DFT results

LDA gives LaMgCu2 in P63/mmc (compare: mixture) a volume in LDA of 19.32 Å³ per atom and a formation energy in LDA of -0.129 eV per atom.
LDA predicts that C40 TaGe₂ (compare: mixture) has a volume in LDA of 15.46 Å³ per atom and a formation energy in LDA of -0.319 eV per atom. Experimentally, it has a volume of 15.79 Å³/atom (diffraction).